Simulation summary

Crystal	Symmetry	Functional	Result	experimental value
Ba2CuTeO6	C2/m	revPBE+D3	length of lattice vector a 10.412 Å; b-axis lattice constant 5.721 Å; lattice parameter c 10.199 Å; angle between the a and c axes 106.88 deg	-
ErSi	Cmcm	revTPSS	length of lattice vector a 4.185 Å; b-axis lattice constant 10.350 Å; lattice parameter c 3.774 Å	a = 4.195, b = 10.353, c = 3.779 Å (diffraction, on the paper's own axes)